First-principles data

* CuPt-ordered InAlP2 (R3m), (11-20) surface, 10.1 Å film: HSE06@PBE calculated bandgap 1.78 eV; vs measured: In0.5Al0.5P (zincblende random alloy, F-43m): smallest direct gap = 2.6 eV (film, low-temperature optical absorption)
* Mg₆SiSn₂ (Immm): GGA-PBEsol maximum phonon frequency at Γ (simulation cell) 291.5 cm⁻¹
* GaP (R3̄m), neutral P vacancy (V_P), +0.75% biaxial (0001) strain, 28-atom supercell, P-rich conditions: GGA-PBE formation enthalpy 2.40 eV
* delta-HfN, S dopant on a N site (S_N), sublattice concentration 1/16: GGA-PBE cell parameter a 4.581 angstrom, mean distance between the dopant and its 6 nearest neighbours 2.461 angstrom, per-atom volume change ΔV/V_0 3.112 %
* Hf₃SeS₅, atomically thin sheet: r²SCAN ionisation energy 6.47 eV
* InAl₅P₆ (P1), Ga dopant on an Al site (Ga_Al) (site 1 of 5), sublattice concentration 1/10: GGA-PBE substitution energy E_sub 0.46 eV
* HfSi (P63/mmc), (10-10) surface, 9.7 Å film: GGA-PBE ⟨d_NN⟩ 2.674 angstrom, film thickness (nucleus to nucleus) 8.349 angstrom, shortest interatomic distance 2.663 angstrom
* Ga₂BSbP₂ (P1): DFT-LDA (remark: doubtful: the gap is so narrow that the bands may be inverted) CBM effective mass 0.26 m₀